Simulation summary

[DFT-r2SCAN] ordered Zn2Si0.5Ge0.5O4 (F-43m): ΔE_f = -1.93 eV atom⁻¹
[DFT-HSE06] LiLu2O3H (Immm): calculated band gap = 3.36 eV
[DFT-PBEsol] Cr3Ta4 (I4/mmm), same cell size and shape as Ta4Mo3 (remark: without LO-TO splitting): ω_max(Γ) = 240 cm^-1
[DFT (LDA)] MoP (P-6m2) (remark: without LO-TO splitting): ω_max(Γ) = 422 cm^-1; vs expt.: highest zone-centre phonon = 409 cm⁻¹ (single crystal, Raman at room temperature)